Calculations on hexagonal MgSrSi (P-6m2) with DFT (r2SCAN) (remark: without LO-TO splitting) yield a maximum zone-center phonon frequency (no LO-TO splitting) of 340 1/cm.

In the lab, SiO2 (P42/mnm) at ambient pressure shows an optical gap of 8.75 eV (single crystal, 290 K, optical absorption threshold). With DFT (r2SCAN), we obtain for beta-cristobalite silica (I-42d) (at a pressure of 2 GPa) a calculated minimum direct band gap of 6.837 eV.

With DFT (r2SCAN), we obtain for hexagonal tungsten carbide (P-6m2) (at a pressure of 5 GPa) a (ρλ)_c of 31.16 10⁻¹⁶ Ω m².

Calculations on trigonal NbHfC2 (P-3m1) with DFT (PBE) yield a mean atomic volume of 12.6 Å³ per atom.